Simulation summary

HSE06 gives Co2Cu3Pd3 (Pmmm) (1 + 1 superlattice) (remark: doubtful: it relaxed to a cell whose proportions differ from the given one's by over 8%) a computed energy band gap of 0.0 eV.

mTASK gives CsRbC2N2 (Pm) (1 + 1 superlattice) a computed energy band gap of 7.2 eV.

SCAN0 predicts that SrNa₂S₂ (P3̄m1) has a computed energy band gap of 5.0 eV.

HSE03 predicts that Zr3Ta3Al2 (R32) has a computed energy band gap of 0.0 eV.

r2SCAN predicts that BiScBa₂N₆ (P4/mmm) (2 + 2 superlattice) has a computed energy band gap of 0.0 eV.

HSE06 gives GaLaTe₂ (Pmn2₁) a computed energy band gap of 1.7 eV.

HSE06 predicts that calcium peroxide (I4/mmm) (remark: doubtful: two programs disagree under PBEsol) has a computed energy band gap of 5.0 eV.

Measurements on SnO2 (P42/mnm) find a band gap of 3.5 eV (n-type electrode). GW (G0W0@PBE) predicts that anatase-type SnO2 (I41/amd) has a computed energy band gap of 3.1 eV.

r2SCAN gives HgZnMg₄As₄ (P3m1) (1 + 1 superlattice) a computed energy band gap of 0.4 eV.

HSE06 gives Bi₂HgAgSr₂ (P3m1) (2 + 2 superlattice) a computed energy band gap of 0.0 eV.

LDA gives Zr2Ti2Ag (Cmmm) (1 + 1 superlattice) a computed energy band gap of 0.0 eV.

Measurements on TiZrBa2O6 (alloy, Pm-3m) find a band gap of 3.3 eV (diffuse reflectance). PBEsol gives TiZrBa₂O₆ (Cmcm) (2 + 2 superlattice) (remark: doubtful: two programs disagree under PBEsol) a computed energy band gap of 2.3 eV.

PBEsol+DMFT gives Mn₂PdCo (R3̄m) a computed energy band gap of 0.0 eV.

r2SCAN-L gives Li₂RbTlSe₂ (P4mm) a computed energy band gap of 1.8 eV.

PBEsol predicts that SnPb₃Te₄ (C2/m) has a computed energy band gap of 0.4 eV.

r2SCAN predicts that Ti2AgAu (P2/m) (4 + 4 superlattice) has a computed energy band gap of 0.0 eV.

SCAN0 gives Ca2CdZnSe2S2 (Pm) (2 + 2 superlattice) a computed energy band gap of 3.5 eV.

HSE06 predicts that RuNb (P4/mmm) has a computed energy band gap of 0.0 eV.

HSE06 predicts that GaAlN₂ (P3m1) (3 + 3 superlattice) has a computed energy band gap of 3.8 eV.

PBEsol predicts that an isolated sheet of WSTe (two layers, turned 180°, S over W) (remark: doubtful: the gap is so narrow that the bands may be crossed or inverted) has a computed energy band gap of 0.0 eV.

vdW-DF-cx predicts that BaKP (F4̄3m) has a computed energy band gap of 1.1 eV.

PBEsol gives BiSc₃SbTe (P2/m) (1 + 1 superlattice) a computed energy band gap of 0.0 eV.

HSE06 gives MoCrP₂ (P6̄m2) (4 + 4 superlattice) a computed energy band gap of 0.0 eV.

r2SCAN gives Ga₂PdLaSi (Imm2) a computed energy band gap of 0.0 eV.